Calculated properties

Task: estimate the r2SCAN+rVV10 result for GaSbO$_4$ (space group No. 109).
Answer: volume per atom 10.7 Å³ per atom

Task: estimate the r2SCAN result for TiMo3C3 (space group Pm-3m).
Answer: ρ 7.88 g/cm3, cohesion energy 6.66 eV atom⁻¹ and density of states at the Fermi level 0.454 per eV per atom

Q: What does r2SCAN give for an O$_{\mathrm{i}}$ center in Nb$_8$AlSb$_5$ (space group No. 97)?
A: The O binding energy (one added atom) is 2.34 eV, the volume occupied by a single inserted O atom is 10.4 Å³ and the total magnetic moment of the cell with one extra O atom relative to the pristine cell is 0.00 Bohr magnetons.

Task: estimate the r2SCAN+rVV10 result for In2HfSe3 (space group C2/m).
Answer: ρ 6.76 g/cm3, energy above the convex hull of competing phases 95 meV/atom and cohesion energy 4.24 eV atom⁻¹

Task: estimate the r2SCAN result for Bi2Sc4N3 (space group P-3m1).
Answer: modulus of elasticity in shear 28 GPa and Young's modulus 73 GPa

Task: estimate the HSE06 result for GaPO$_4$ (space group No. 14).
Answer: calculated band gap 6.72 eV
Measurements on GaPO4 (P3121) find a band gap of 7.1 eV.

Q: What does r2SCAN give for the (111) surface of Al$_3$O$_3$(PO$_4$) (space group No. 5)?
A: The surface energy σ is 1.25 J/m^2.

Task: estimate the r2SCAN result for CaLaAlSi (space group No. 38).
Answer: bulk modulus B 53 GPa

Task: estimate the r2SCAN result for the (101) surface of CsNbTeO$_6$ (space group No. 74) (remark: may be polar).
Answer: surface energy σ 1.07 J/m^2

Q: What does r2SCAN+rVV10 give for the (210) surface of Sr$_3$B$_2$N$_4$ (space group No. 221) (remark: perhaps lowered by a distortion)?
A: The surface energy σ is 1.29 J/m^2.

Task: estimate the r2SCAN result for the (011) surface of Zr$_4$W$_3$Re$_5$ (space group No. 38).
Answer: surface energy σ 2.91 J/m^2

Q: What does HSE06 give for Cd$_4$PtO$_6$ (space group No. 167)?
A: The calculated band gap is 1.47 eV.

Task: estimate the r2SCAN result for CsCu$_6$O$_8$ (space group No. 83) (remark: the magnetic order is undecided).
Answer: largest local moment 0.38 Bohr magnetons, spontaneous magnetization 0.00 T and magnitude of the spin polarisation of the Fermi-level density of states 0.00 %

Q: What does r2SCAN give for the (001) surface of CaCoSi (space group No. 129)?
A: The surface energy σ is 0.46 J/m^2.

Q: What does r2SCAN give for the (201) surface of Mo2MnSi2 (space group P4/mbm)?
A: The surface energy σ is 2.03 J/m^2.

Q: What does r2SCAN give for Cd$_4$Te$_3$S (space group No. 121)?
A: The volume per atom is 32.6 Å³ per atom.